DFT results

cubic BaSi2 was studied in vdW-DF-C09 (remark: without LO-TO splitting), where its highest zone-center phonon frequency equals 378 cm⁻¹. Measurements on BaSi2 (orthorhombic, Pnma) find a highest zone-centre phonon of 486 cm⁻¹ (film, Raman microscopy).
Within SevenNet-0 (machine-learned potential), ordered InAs0.25P0.75 in Cm (in the unit cell of In4SbP3) (remark: without LO-TO splitting) is found to have a highest zone-center phonon frequency of 268 cm⁻¹.
SnTl2STe2 in P3m1 was studied in DFT (r2SCAN) (remark: without LO-TO splitting), where its highest zone-center phonon frequency equals 163 cm⁻¹.
RbMgAuS2 in Cmme was studied in DFT (PBEsol) (remark: without LO-TO splitting), where its highest zone-center phonon frequency equals 370 cm⁻¹.
MoReSn2S8 in P3m1 was studied in r²SCAN+rVV10 (remark: doubtful: differences from other cells or methods may come from unequal k-meshes, smearings or other settings; without LO-TO splitting), where its highest zone-center phonon frequency equals 428 cm⁻¹.
Within rev-vdW-DF2, AlAgTe2 in Pmn21 (remark: without LO-TO splitting) is found to have a highest zone-center phonon frequency of 339 cm⁻¹.
Within PET-OMat-S (machine-learned potential), ordered CGe0.5Si3.5 in Imm2 (remark: without LO-TO splitting) is found to have a highest zone-center phonon frequency of 618 cm⁻¹.
Within SevenNet-0 (machine-learned potential), PdAg in P-6m2 (remark: without LO-TO splitting) is found to have a highest zone-center phonon frequency of 185 cm⁻¹.
Ga2La3 in I4/mmm (in the unit cell of La3Cd2) was studied in DFT (r2SCAN) (remark: without LO-TO splitting), where its highest zone-center phonon frequency equals 112 cm⁻¹.
Within DFT (PBEsol), TlGeGaF6 in P3 (remark: without LO-TO splitting) is found to have a highest zone-center phonon frequency of 524 cm⁻¹.
WGe5C6 in C222 was studied in DFT (r2SCAN) (remark: without LO-TO splitting), where its highest zone-center phonon frequency equals 770 cm⁻¹.
Within vdW-DF2, Sc4Te3 in R-3m (remark: without LO-TO splitting) is found to have a highest zone-center phonon frequency of 204 cm⁻¹.
Within DFT (r2SCAN), Al3P2As in I-4m2 (+1.5% biaxial strain in (001), no Poisson relaxation) (remark: without LO-TO splitting) is found to have a highest zone-center phonon frequency of 434 cm⁻¹.
AlMnGe in I4mm was studied in DFT (PBEsol) (remark: without LO-TO splitting), where its highest zone-center phonon frequency equals 402 cm⁻¹.
Cu2ScCaGe2 in P-3m1 was studied in DFT (r2SCAN) (remark: without LO-TO splitting), where its highest zone-center phonon frequency equals 250 cm⁻¹.
Within DFT (PBEsol), Lu4SnC2Bi in P-6m2 (remark: without LO-TO splitting) is found to have a highest zone-center phonon frequency of 512 cm⁻¹.